Simulation summary

YCoC in P42/mmc, tetragonal / r2SCAN meta-GGA / mass per unit volume: 5.79 g/cm^3 / decomposition energy ΔEd (compound minus competing phases): -43 meV/atom / cohesive energy Ec: 5.86 eV/atom / DOS at the Fermi level: 0.24 per eV per atom
BaPd2Sb2 in P4/nmm, tetragonal / r2SCAN meta-GGA / volume per atom: 24.6 Å^3/atom
SrPd in Cmcm, orthorhombic / r2SCAN meta-GGA / formation enthalpy: -0.61 eV/atom
MnFeGa2(110) in Pmmm, orthorhombic / r2SCAN meta-GGA / specific surface energy: 1.19 J/m^2
orthoferrite SmFeO3 / HSE06 hybrid DFT / volume per atom: 11.6 Å^3/atom [measured: volume = 11.63 Å³/atom (diffraction)]
Nb2Te in P4/nmm / rev-vdW-DF2 / volume per atom: 21.5 Å^3/atom
YHfNi in P4/nmm, tetragonal / r2SCAN meta-GGA / formation enthalpy: -0.32 eV/atom
Hf5Ge3(0001) in P63/mcm, hexagonal / r2SCAN meta-GGA / workfunction: 3.45 eV